DFT results

Within PBEsol, AuCoIn in P6₃/mmc, hexagonal is found to have a unit cell dimension a of 4.448 Å, a unit-cell edge length c of 5.486 Å, a density of 13.10 g/cm3 and a nearest-neighbor distance averaged over all atoms of 2.626 Å.

La₂TiBiO₆ in R3, rhombohedral was studied in SevenNet-0 (machine-learned potential) (remark: without LO-TO splitting), where its highest phonon wavenumber at q = 0 (without LO–TO splitting) equals 580 cm-1.

In₂GaAl₄Sb₇ in Imm2, orthorhombic was studied in LAK, where its calculated E_g equals 0.93 eV.

Within PBEsol, Cd₂ZnF₆ in Immm, orthorhombic is found to have an electron effective mass m* of 0.37 m₀.

AlBN2 in P3m1 (+3% biaxial strain in the (0001) plane) was studied in HSE06@PBE, where its calculated direct gap E_g,dir equals 5.986 eV.

In₃BN₄ in Cmc2₁, orthorhombic was studied in r²SCAN0, where its calculated direct gap E_g,dir equals 2.052 eV.

HfSiC₂ in P6₃mc, hexagonal (+3% [112̄0] uniaxial strain, lateral dimensions fixed) was studied in PBEsol, where its calculated E_g equals 1.19 eV.

In2AlAs3 in P3m1 (-3.6% uniaxial strain along [11-20]) was studied in PBEsol, where its unit cell dimension a equals 4.207 Å, its unit-cell edge length c equals 10.37 Å, its density equals 5.159 g/cm3, its nearest-neighbor distance averaged over all atoms equals 2.525 Å, its d_min(In–first shell) equals 2.583 Å and its longest In–neighbour distance in the first coordination sphere equals 2.634 Å.

W₃VS₈ in Pmm2, orthorhombic was studied in GFN1-xTB (tight binding), where its volume per atom equals 16.5 Å³/atom.

Within PBEsol, SnFe₃Ge₂ in P6̄m2, hexagonal (in the ferromagnetic phase) is found to have a formation energy per atom of -0.11 eV per atom.

Within PBEsol+D3, a sheet of InGaTe2 is found to have a mean in-plane stiffness (2D Young's modulus) of 50.23 N/m.

MnSiSb₂ in P3m1, trigonal (under biaxial strain of -1.5% in the (0001) plane) was studied in LDA, where its volume per atom equals 24.8 Å³/atom.

Within PBEsol, CuAg₂TeS₃Cl in Cm, monoclinic is found to have a formation energy per atom of -0.20 eV per atom.

Within MACE-MPA-0 (machine-learned potential), Mg₄GeSiO₈ in F4̄3m, cubic (remark: without LO-TO splitting) is found to have a highest phonon wavenumber at q = 0 (without LO–TO splitting) of 745 cm-1.

Cs₂FeP₂O₇ in Cc, monoclinic was studied in r²SCAN, where its net magnetization equals 0.00 μ_B/atom.

Within PBEsol, PbGe₃Se₂Te₂ in C2/m, monoclinic is found to have a density of 6.851 g/cm3, a nearest-neighbor distance averaged over all atoms of 2.848 Å, a unit cell dimension a of 13.79 Å, a cell parameter along the b axis of 4.142 Å, a unit-cell edge length c of 7.225 Å and a β angle of the conventional unit cell of 100.1 °.

ZrS₂ in P3̄m1, trigonal (under biaxial strain of -0.75% in the (0001) plane) was studied in GW (G0W0@PBE) (remark: doubtful: the step to a band edge, which was taken from another method's bands, may not hold here), where its calculated E_g equals 1.47 eV. Experimentally, ZrS2 (P-3m1) has a band gap of 1.68 eV (n-type).

delafossite CuAlO₂ in R3̄m, rhombohedral was studied in SevenNet-l3i5 (machine-learned potential), where its formation energy per atom equals -2.08 eV per atom.

Within PW91, RuO2 in P42/mnm (-1% uniaxial strain along [001]) is found to have a volume per atom of 10.6 Å³/atom. In experiments on unstrained RuO2 (P42/mnm), the volume is 10.45 Å³/atom (diffraction).

Within r²SCAN, Bi₃Fe₂AlO₉ in Cmmm, orthorhombic (remark: doubtful: it includes the strain energy of another functional's geometry) is found to have a formation energy per atom of -1.57 eV per atom.

Al₄TeSeS₂ in P3m1, trigonal was studied in r²SCAN+rVV10, where its calculated E_g equals 0.58 eV.

Within PET-OMat-S (machine-learned potential), half-Heusler YNiBi in F4̄3m, cubic (remark: without LO-TO splitting) is found to have a highest phonon wavenumber at q = 0 (without LO–TO splitting) of 174 cm-1.

Within LDA, a 2D slab of TiSeTe is found to have a nearest-neighbor distance averaged over all atoms of 2.593 Å, a vertical height h between the lowest and highest atoms of 3.376 Å, a unit cell dimension a of 3.504 Å and a mean bond length between the Ti site and its 6 nearest neighbours of 2.641 Å.

Within PBE+U, Fe₃Ta₄O₁₃ in Cm, monoclinic is found to have a calculated k-mesh bandgap (can be wider than the actual bandgap, values under 0.1 eV given as 0) of 2.13 eV.

Ru2Pt in P63/mmc was studied in LDA (VWN), where its density of states N(E) averaged over approximately E_F ± 0.2 eV equals 1.142 states/eV per atom.

CaBr₂ in P3̄m1, trigonal was studied in PBE+D3(BJ), where its density equals 3.458 g/cm3, its nearest-neighbor distance averaged over all atoms equals 2.897 Å, its unit cell dimension a equals 4.218 Å, its unit-cell edge length c equals 6.231 Å and its min. NN distance for Ca equals 2.897 Å. In experiments on CaBr2 (Pnnm), the density is 3.35 g/cm³ (298 K).

CoCu2Sn in P4mm was studied in WC, where its net magnetization equals 0.19 μ_B/atom.

Within PBE, CoAl in P2/m, monoclinic is found to have a formation energy per atom of -0.42 eV per atom. In experiments on CoAl (Pm-3m), the formation enthalpy is -26 kcal/mol (298 K).

Within PBE, In₂Ga₂AsSb₃ in R3m, rhombohedral is found to have a volume per atom of 31.7 Å³/atom.

Within PBE+D3, S in P3₁21, trigonal is found to have a lowest optical phonon frequency at Γ (imaginary shown as negative) of 97.56 cm-1.

cubic CsPbBr₃ was studied in PBEsol, where its directionally averaged hole effective mass (harmonic mean) equals 0.133 m₀. Measurements on CsPbBr3 (Pnma) find a hole mass of 0.26 m_e (angle-resolved photoelectron spectroscopy).

Within r²SCAN+rVV10, TiMoSTe₃ in P3m1, trigonal (remark: doubtful: the gap is so narrow that the bands may be crossed or inverted) is found to have a calculated E_g of 0.05 eV.